Calculated properties

Q: What does r2SCAN give for PtCoMn<sub>2</sub> [#123]?
A: The ρ<sub>calc</sub> is 11.33 g/cm^3, the mean nearest-neighbor separation is 2.549 angstrom, the lattice constant a is 2.955 angstrom, the unit cell dimension c is 6.109 angstrom and the mean distance d<sub>avg</sub> of the 8 nearest atoms from the Pt site is 2.673 angstrom.

Task: estimate the PBEsol result for MoTiPb<sub>2</sub>O<sub>6</sub> [#123].
Answer: DOS near E<sub>F</sub> (about ±0.2 eV) 0.278 states/eV per atom

Q: What does PBE give for NiLiO<sub>6</sub>I [#149]?
A: The atomic volume is 11.5 Å^3/atom.

Q: What does LAK give for K2O3PbSn [C2, no. 5] (+2% equibiaxial strain in (001)) (remark: doubtful: it includes the strain energy of another functional's geometry)?
A: The energy relative to the unstrained structure is -0.871 meV/atom.

Q: What does PBEsol give for Al<sub>4</sub>SbP<sub>3</sub> [#215] (+2% uniaxial strain along [001], other dimensions held)?
A: The mean nearest-neighbor separation is 2.441 angstrom, the smallest first-neighbour distance of antimony is 2.588 angstrom and the longest Sb bond length in the first coordination shell is 2.588 angstrom.

Q: What does MACE-MPA-0 (machine-learned potential) give for Pb<sub>2</sub>GeSn [#115]?
A: The lowest Γ-point phonon frequency excluding acoustic modes (imaginary reported as negative) is 23.25 cm-1.

Task: estimate the PET-OMat-S (machine-learned potential) result for MgHfHg6 [P-6m2].
Answer: heat of formation 0.02 eV atom⁻¹

Q: What does PBEsol give for GeSi<sub>3</sub> [#160] (+2.4% biaxial strain in the (0001) plane, other dimensions held) (remark: without LO-TO splitting)?
A: The highest optical phonon frequency at Γ is 465 cm-1.
As measured, Si0.75Ge0.25 (diamond-type random alloy, Fd-3m) has a highest zone-centre phonon of 502 cm⁻¹ (film, 300 K, Raman scattering).

Q: What does PBEsol give for InGa<sub>2</sub>N<sub>3</sub> [#164]?
A: The atomic volume is 10.5 Å^3/atom.

Task: estimate the r2SCAN result for hcp Mg [P63/mmc] (at 3 GPa).
Answer: lattice constant a 3.106 angstrom, unit cell dimension c 5.028 angstrom, ρ<sub>calc</sub> 1.921 g/cm^3, mean nearest-neighbor separation 3.088 angstrom, smallest first-neighbour distance of magnesium 3.088 angstrom and longest Mg bond length in the first coordination shell 3.106 angstrom
Experiment gives Mg (P63/mmc) at ambient pressure a density of 1.738 g/cm³ (at STP). Experiment gives Mg (hcp, P63/mmc) at ambient pressure a = 3.209, c = 5.211 Å (298 K).

Task: estimate the PBE result for zinc-blende MgTe.
Answer: calculated E<sub>g</sub> (direct) 2.329 eV
Experimentally, it has a band gap of 3.6 eV.

Q: What does PBEsol give for InGa2N2Sb [Imm2]?
A: The lowest Γ-point phonon frequency excluding acoustic modes (imaginary reported as negative) is 68.14 cm-1.

Q: What does rev-vdW-DF2 give for Ge<sub>2</sub>BiSb<sub>3</sub>Te<sub>8</sub> [#160] (-0.75% biaxial strain in the (0001) plane)?
A: The energy relative to the unstrained structure is 0.797 meV/atom and the mean in-plane stress σ<sub>∥</sub> (positive = tensile) is -0.533 GPa.

Task: estimate the PBE result for Pb2Ru2N3F3 [Fmm2].
Answer: heat of formation -0.54 eV atom⁻¹

Task: estimate the r2SCAN+rVV10 result for GaScY<sub>2</sub>N<sub>4</sub> [#160].
Answer: harmonic average of the effective mass of holes over crystal directions 0.648 m_0

Task: estimate the PBE result for LuZnAlC2 [P-4m2].
Answer: electron effective mass 0.42 m_0